Calculated properties

## La4Bi2O3 (P42/nnm), (112) surface
r2SCAN+rVV10 results
γ_surf: 0.82 J/m^2

## LaMg2SbO6 (R3, #146), temperature: 300, grain: 20
Boltzmann equation in PET-MAD, on a structure that the potential relaxed and DFT didn't results
proportion of lattice thermal conductivity due to interband phonon tunnelling at 300 K (Boltzmann transport, machine-learned interatomic potential): 6.80 %
proportion of heat-carrying phonon scattering due to 4-phonon interactions at 300 K (Peierls-Boltzmann equation, machine-learning force field): 4.1 %
κ-weighted median phonon MFP (MLIP, BTE, 300 K): 51.0 nm
lattice thermal conductivity along the a axis at 300 K from the Boltzmann transport equation with a machine learning interatomic potential: 4.81 W/(m·K)
κ_L along b at 300 K (BTE, MLIP): 4.81 W/(m·K)
κ_ph ∥ c (300 K, BTE, ML potential): 3.92 W/(m·K)

## MgAl2O4 (R-3, #148)
r2SCAN meta-GGA results
formation energy: -3.21 eV/atom
measured: MgAl2O4 (Fd-3m): formation enthalpy = -2299 kJ/mol (298 K, NIST-JANAF thermochemical tables)

## Sn18Ge5 (I-43m, #217)
r2SCAN meta-GGA results
net magnetic moment μ: 0.00 μB/atom

## Mg2HgIn2SnGe2P8 (P-4)
r2SCAN meta-GGA results
crystal density: 4.32 g/cm3
formation energy with respect to competing phases: 31 meV atom⁻¹
E_coh: 3.22 eV/atom

## CeHf3Zr4O16 (I-4m2, #119)
r2SCAN meta-GGA results
shear modulus G: 65 GPa
elastic modulus: 176 GPa

## stannite CuZn2GaS4
r2SCAN meta-GGA results
crystal density: 4.27 g/cm3
formation energy with respect to competing phases: 3 meV atom⁻¹
E_coh: 3.52 eV/atom

## NaCuO2 (C2/m, #12), temperature: 300
Boltzmann equation in PET-MAD, on a structure that the potential relaxed and DFT didn't results
mean lattice thermal conductivity κ_L at 300 K (BTE, machine learning potential): 16.63 W/(m·K)
largest eigenvalue of the κ_l tensor at 300 K (MLIP + BTE): 34.88 W/(m·K)
lowest directional lattice thermal conductivity at 300 K from the Boltzmann transport equation with a machine-learning interatomic potential: 5.52 W/(m·K)
κ_ph anisotropy ratio (max/min, 300 K, MLFF + BTE): 6.32
directionally averaged lattice thermal conductivity κ_L of the isotopically pure crystal at 300 K from the phonon BTE with an ML potential: 16.76 W/(m·K)
MLIP-predicted mean relative line width of the phonon modes at 300 K from the Peierls-Boltzmann equation: 2.07 %